DFT results

When Al1 Ga1 In2 Sb4 (#6) (biaxially strained by +1.6% in the (100) plane) is calculated with PBEsol, the length of lattice vector a is 6.206 Å, the cell parameter along the b axis is 4.548 Å, the length of lattice vector c is 9.107 Å, the ρ_calc is 5.255 g cm⁻³, the average nearest-neighbor distance is 2.707 Å and the minimum first-shell distance around Sb is 2.661 Å.
When CsZnCrF6 (Imma) is calculated with PBE+U, the length of lattice vector a is 7.415 Å, the cell parameter along the b axis is 7.474 Å and the length of lattice vector c is 10.64 Å.
We ran PBE on rhombohedral double perovskite Ba2BiTaO6 (biaxially strained by -2% in the (0001) plane) and found that its length of lattice vector a is 6.031 Å, its length of lattice vector c is 15.20 Å, its ρ_calc is 7.914 g cm⁻³, its average nearest-neighbor distance is 2.181 Å, its minimum first-shell distance around Ta is 2.004 Å and its longest Ta bond length in the first coordination shell is 2.004 Å.
When MoNiSi4 (R-3m) (at 2 GPa) is calculated with PBEsol, the length of lattice vector a is 3.681 Å, the length of lattice vector c is 21.65 Å, the ρ_calc is 5.235 g cm⁻³, the average nearest-neighbor distance is 2.331 Å and the average Mo-site bond length (8 nearest neighbors) is 2.549 Å.
We ran LDA on Li1 Sb1 Zn1 (#186) (ε_[010] = +2.4%, uniaxial) and found that its length of lattice vector a is 4.396 Å, its length of lattice vector c is 6.984 Å, its ρ_calc is 5.611 g cm⁻³, its average nearest-neighbor distance is 2.675 Å, its minimum first-shell distance around Sb is 2.638 Å and its longest Sb bond length in the first coordination shell is 3.276 Å. In experiments on unstrained Li1 Sb1 Zn1 (GaGeLi type, P63mc), the density is 5.222 g/cm³. In experiments on unstrained Li1 Sb1 Zn1 (P63mc), a = 4.428, c = 7.154 Å (powder XRD).
We ran r²SCAN on a two-dimensional crystal of Pt1 S4 Se4 Sn2 Zr1 and found that its length of lattice vector a is 7.394 Å, its cell parameter along the b axis is 12.92 Å, its average nearest-neighbor distance is 2.528 Å, its out-of-plane distance between the outermost atoms is 3.294 Å, its minimum first-shell distance around Se is 2.522 Å and its longest Se bond length in the first coordination shell is 2.712 Å.
We ran PBEsol on Ge1 Mn1 O6 Sr2 (#164) (under 4.5 GPa) (remark: not the ground state) and found that its length of lattice vector a is 5.350 Å, its length of lattice vector c is 4.774 Å, its ρ_calc is 5.597 g cm⁻³, its average nearest-neighbor distance is 2.046 Å, its minimum first-shell distance around Mn is 1.888 Å and its longest Mn bond length in the first coordination shell is 1.888 Å.
We ran PBE on B2 IrAl (#221) (under 2 GPa) and found that its length of lattice vector a is 3.007 Å, its ρ_calc is 13.38 g cm⁻³, its average nearest-neighbor distance is 2.604 Å, its minimum first-shell distance around Ir is 2.604 Å, its longest Ir bond length in the first coordination shell is 2.604 Å and its ΔV/V is -0.845 %. In the lab, IrAl (CsCl type, Pm-3m) at ambient pressure shows a = 2.983 Å. In the lab, IrAl (Pm-3m) at ambient pressure shows a density of 13.709 g/cm³ (X-ray).
When MgZnO2 (R3m) (at 3 GPa) is calculated with PBE, the length of lattice vector a is 3.246 Å, the length of lattice vector c is 15.78 Å, the ρ_calc is 4.211 g cm⁻³, the average nearest-neighbor distance is 1.975 Å, the minimum first-shell distance around Zn is 1.987 Å and the longest Zn bond length in the first coordination shell is 1.997 Å.
We ran r²SCAN on O6 Se2 Ti1 Zr3 (#6) and found that its length of lattice vector a is 5.795 Å, its cell parameter along the b axis is 3.535 Å, its length of lattice vector c is 8.898 Å, its ρ_calc is 5.247 g cm⁻³, its average nearest-neighbor distance is 2.103 Å and its conventional-cell β is 92.16 deg.
We ran PBE+U on Fe2 O9 S3 (#176) and found that its length of lattice vector a is 7.952 Å and its length of lattice vector c is 7.367 Å.
When Ag1 In1 O6 Si2 (#121) (under 8 GPa) is calculated with PBE, the length of lattice vector a is 5.030 Å, the length of lattice vector c is 7.283 Å, the ρ_calc is 6.757 g cm⁻³, the average nearest-neighbor distance is 1.916 Å, the minimum first-shell distance around Si is 1.821 Å and the longest Si bond length in the first coordination shell is 1.826 Å.
We ran PBE on Cl1 Ga1 S2 Zn1 (#10) and found that its length of lattice vector a is 4.129 Å, its cell parameter along the b axis is 3.523 Å, its length of lattice vector c is 7.423 Å, its ρ_calc is 3.670 g cm⁻³, its average nearest-neighbor distance is 2.409 Å and its conventional-cell β is 100.5 deg.
When orthorhombic W2C (ε_[001] = +1.6%, uniaxial) is calculated with PBEsol, the length of lattice vector a is 4.676 Å, the cell parameter along the b axis is 6.034 Å, the length of lattice vector c is 5.266 Å, the ρ_calc is 16.97 g cm⁻³, the average nearest-neighbor distance is 2.100 Å and the minimum first-shell distance around C is 2.100 Å. As measured, W2C (Pbcn) has a = 4.719, b = 6.017, c = 5.181 Å (single crystal, single-crystal X-ray diffraction, on the paper's own axes). As measured, unstrained W2C (close-packed hexagonal, P63/mmc) has a density of 17.2 g/cm³.
We ran PBE on C2 Nb1 Si1 (#156) (biaxially strained by -0.8% in the (0001) plane) and found that its length of lattice vector a is 3.196 Å, its length of lattice vector c is 16.62 Å, its ρ_calc is 4.914 g cm⁻³, its average nearest-neighbor distance is 1.963 Å, its minimum first-shell distance around C is 1.901 Å and its longest C bond length in the first coordination shell is 2.166 Å.
We ran PBEsol on cubic KCrF3 (under 8 GPa) and found that its length of lattice vector a is 4.009 Å, its ρ_calc is 3.818 g cm⁻³, its average nearest-neighbor distance is 2.170 Å, its minimum first-shell distance around F is 2.004 Å, its longest F bond length in the first coordination shell is 2.004 Å and its ΔV/V is -8.110 %.
When Co9 Mo1 Nb2 (#186) is calculated with PBE, the length of lattice vector a is 4.703 Å and the length of lattice vector c is 15.40 Å.
When Co1 Mo2 (#225) is calculated with PBE (remark: not the ground state), the length of lattice vector a is 5.734 Å, the ρ_calc is 8.839 g cm⁻³ and the average nearest-neighbor distance is 2.483 Å.
When nitratine (NaNO3) (#167) (ε_[11-20] = +1%, uniaxial) is calculated with r²SCAN, the length of lattice vector a is 5.065 Å, the length of lattice vector c is 16.19 Å, the ρ_calc is 2.338 g cm⁻³, the average nearest-neighbor distance is 1.480 Å, the minimum first-shell distance around Na is 2.365 Å and the longest Na bond length in the first coordination shell is 2.375 Å. When unstrained NaNO3 (R-3c) is measured, the density is 2.26 g/cm³ (293 to 298 K). When unstrained NaNO3 (nitratine, R-3c) is measured, a = 5.072 Å.
We ran PBE on Al2 Ga1 N4 Sc1 (#6) and found that its length of lattice vector a is 5.200 Å, its cell parameter along the b axis is 3.244 Å, its length of lattice vector c is 5.634 Å, its ρ_calc is 3.925 g cm⁻³, its average nearest-neighbor distance is 1.931 Å and its conventional-cell β is 90.17 deg.
We ran PBEsol on beta-InGaO3 (biaxially strained by -0.8% in the (001) plane) and found that its length of lattice vector a is 12.90 Å, its cell parameter along the b axis is 3.207 Å, its length of lattice vector c is 6.054 Å, its ρ_calc is 6.301 g cm⁻³, its average nearest-neighbor distance is 1.900 Å and its minimum first-shell distance around O is 1.829 Å.
We ran PBEsol on Al2 Mg3 O6 (#160) and found that its length of lattice vector a is 3.148 Å, its length of lattice vector c is 40.42 Å, its ρ_calc is 3.202 g cm⁻³, its average nearest-neighbor distance is 1.920 Å, its minimum first-shell distance around Mg is 1.925 Å and its longest Mg bond length in the first coordination shell is 1.976 Å.
We ran PBEsol on Co1 Ru1 Si4 (#166) (under 2 GPa) and found that its length of lattice vector a is 3.728 Å, its length of lattice vector c is 20.15 Å, its ρ_calc is 5.595 g cm⁻³, its average nearest-neighbor distance is 2.294 Å, its minimum first-shell distance around Ru is 2.424 Å and its longest Ru bond length in the first coordination shell is 2.528 Å.
When Al1 B3 N2 P2 (#156) is calculated with PBE+D3(BJ), the length of lattice vector a is 2.702 Å, the length of lattice vector c is 12.28 Å, the ρ_calc is 3.194 g cm⁻³, the average nearest-neighbor distance is 1.733 Å, the minimum first-shell distance around B is 1.547 Å and the longest B bond length in the first coordination shell is 1.641 Å.
We ran LDA on As1 Ga1 In1 P1 (#160) (biaxially strained by -0.75% in the (0001) plane) and found that its length of lattice vector a is 4.005 Å, its length of lattice vector c is 20.05 Å, its ρ_calc is 5.197 g cm⁻³, its average nearest-neighbor distance is 2.443 Å, its minimum first-shell distance around P is 2.416 Å and its longest P bond length in the first coordination shell is 2.522 Å.
We ran LDA on Hg2 Se1 Te4 Zn3 (#44) (biaxially strained by -3% in the (001) plane) and found that its length of lattice vector a is 4.176 Å, its cell parameter along the b axis is 4.193 Å, its length of lattice vector c is 31.70 Å, its ρ_calc is 7.101 g cm⁻³, its average nearest-neighbor distance is 2.595 Å and its minimum first-shell distance around Zn is 2.448 Å.
We ran PBEsol on Ca1 Cd1 O8 S2 (#38) (ε_[100] = +2.4%, uniaxial) and found that its length of lattice vector a is 7.095 Å, its cell parameter along the b axis is 6.899 Å, its length of lattice vector c is 6.159 Å, its ρ_calc is 3.796 g cm⁻³, its average nearest-neighbor distance is 1.635 Å and its minimum first-shell distance around O is 1.483 Å.
When Mo4 S1 Se7 (#6) is calculated with r2SCAN+D3(BJ), the length of lattice vector a is 5.688 Å, the cell parameter along the b axis is 3.285 Å, the length of lattice vector c is 12.94 Å, the ρ_calc is 6.653 g cm⁻³, the average nearest-neighbor distance is 2.494 Å and the conventional-cell β is 90.02 deg.
We ran PBE on Co1 P1 W1 (#62) and found that its length of lattice vector a is 5.786 Å, its cell parameter along the b axis is 3.754 Å, its length of lattice vector c is 6.747 Å, its ρ_calc is 12.41 g cm⁻³, its average nearest-neighbor distance is 2.251 Å and its minimum first-shell distance around W is 2.382 Å.
We ran PBE on M'-type YTaO4 (biaxially strained by -2.4% in the (001) plane) and found that its length of lattice vector a is 5.024 Å, its cell parameter along the b axis is 5.406 Å, its length of lattice vector c is 5.421 Å, its ρ_calc is 7.574 g cm⁻³, its average nearest-neighbor distance is 1.983 Å and its minimum first-shell distance around Ta is 1.875 Å. In experiments on YTaO4 (M' monoclinic, P2/c), a = 5.295, b = 5.46, c = 5.108 Å (300 K, P2/a setting, powder XRD, on the paper's own axes) and the density is 7.55 g/cm³ (lightly doped phosphor).
We ran rev-vdW-DF2 on TaReTe4 (P-6m2) (at 4 GPa) and found that its length of lattice vector a is 3.577 Å, its length of lattice vector c is 13.01 Å, its ρ_calc is 10.11 g cm⁻³, its average nearest-neighbor distance is 2.731 Å and its average Ta-site bond length (6 nearest neighbors) is 2.770 Å.
We ran r2SCAN+D3(BJ) on In8TeSSe6 (Cm) (+1.6% biaxial strain in the (100) plane) and found that its length of lattice vector a is 34.30 Å, its cell parameter along the b axis is 4.106 Å, its length of lattice vector c is 7.100 Å, its ρ_calc is 5.267 g cm⁻³, its average nearest-neighbor distance is 2.651 Å and its minimum first-shell distance around In is 2.565 Å.